{"compound": "monoclinic GeP", "space_group": "C2/m", "system": "on the r2SCAN+rVV10 structure", "method": "G₀W₀@r²SCAN", "calculated E_g^dir [eV]": 1.44, "lab value": "band gap 0.9 eV"}
{"compound": "OsO₄", "space_group": "C2/c", "method": "MS2", "unit-cell parameter a [Å]": 9.597, "unit-cell parameter b [Å]": 4.622, "unit-cell parameter c [Å]": 8.761, "interaxial angle β [°]": 116.45}
{"compound": "CdSiO₃", "space_group": "P2₁/c", "method": "PBE", "formation energy from the elements [eV/atom]": -2.11, "lab value": "formation enthalpy -1189 kJ/mol, or -2.465 eV/atom (monoclinic, 298 K)"}
{"compound": "Ca₄LaO(BO₃)₃", "space_group": "Cm", "method": "LAK", "unit-cell parameter a [Å]": 8.191, "unit-cell parameter b [Å]": 16.134, "unit-cell parameter c [Å]": 3.638, "interaxial angle β [°]": 101.29, "lab value": "a = 8.166, b = 16.076, c = 3.631 Å (295 K, powder XRD, on the paper's own axes)"}
{"compound": "zinc-blende AlP", "space_group": "F-43m", "method": "OFR2", "ω_TO(Γ) [1/cm]": 435, "lab value": "zone-centre TO phonon 54.5 meV, or 440 cm⁻¹ (zincblende)"}
{"compound": "antifluorite Be₂C", "method": "r²SCAN+rVV10", "formation energy from the elements [eV/atom]": -0.30, "lab value": "formation enthalpy -116.97 kJ/mol (298 K)"}
{"compound": "beta-PbF₂", "system": "single point on the r2SCAN geometry", "method": "r²SCAN with spin-orbit coupling, by independent particles and with the shift to HSE06's gap, where absorption reaches 1 per μm", "remark": "by direct transitions alone, 0.13 eV above the indirect gap", "calculated optical bandgap [eV]": 5.45, "lab value": "band gap 5.0 eV (CaF2 type, approximate)"}
{"compound": "olivine-type LiNiPO₄", "method": "r2SCAN", "remark": "the highest polar mode's", "ω_TO(Γ) [1/cm]": 1134}
{"compound": "orthorhombic K₃SbS₄", "method": "r²SCAN+rVV10, harmonic", "remark": "without LO-TO splitting", "highest-frequency Γ mode without LO–TO splitting [1/cm]": 377, "lab value": "highest zone-centre phonon 390 cm⁻¹ (powder, Raman)"}
{"compound": "face-centered cubic Ir", "method": "r²SCAN0", "unit-cell parameter a [Å]": 3.811, "lab value": "a = 3.839 Å (293 K)"}
{"compound": "CsCl-type TmCd", "method": "PBEsol", "second-order elastic constant C33 [GPa]": 88.9, "second-order elastic constant C44 [GPa]": 50.0, "second-order elastic constant C66 [GPa]": 50.0}
{"compound": "orthorhombic Sb₂S₃", "method": "r²SCAN0", "formation energy from the elements [eV/atom]": -0.28, "lab value": "formation enthalpy -36 kcal/mol, or -0.312 eV/atom (298 K)"}